Computed values

[RPBE] wurtzite SiGe (P63mc), (11-20) surface, 3.9 Å film, hydrogen-capped: electron affinity = 2.4 eV
[DFT (PBE)] Sn2GeSi (P3m1), (11-20) surface, 4.3 Å film, hydrogen-capped: distance between the film's outermost nuclei other than H = 2.302 Å, shortest distance between two atoms other than H = 2.416 Å
[RPBE] CsRbPtCl₆ (F4̄3m, cubic): mean electron effective mass = 1.17 m_e
[DFT (PBE)] LaFe₂Ir₂As₁₂ (C2/m, monoclinic): density = 8.269 g/cm³, mean distance to the nearest neighbour = 2.437 Å, lattice constant a = 12.03 Å, lattice constant b = 8.500 Å, lattice constant c = 8.513 Å, β of the conventional cell = 134.9 °
[DFT (PBEsol)] NaLiNb₂O₆ (R3, rhombohedral), neutral native Li interstitial (Liᵢ), supercell size: 40 atoms, reference: pure elements (remark: doubtful: it includes the strain energy of another functional's geometry): formation energy = -1.0 eV
[DFT (PBEsol)] gold(I) bromide (Fddd, orthorhombic), Te dopant on a Br site (TeBr), (110)-oriented, in-plane biaxial strain of +2%, 1 of 16 sites doped (remark: doubtful: it includes the strain energy of another functional's geometry): substitution energy = 1.1 eV
[HSE06@PBE] α-germanium selenide (Pnma, orthorhombic), 2D sheet, layer count 1: electron affinity = 3.2 eV; vs experiment: GeSe (Pnma): electron affinity 4.27 eV (ionisation energy less the band gap)
[DFT (LDA)] ε-GaTe (P-6m2): calculated gap between filled and empty levels = 0.057 eV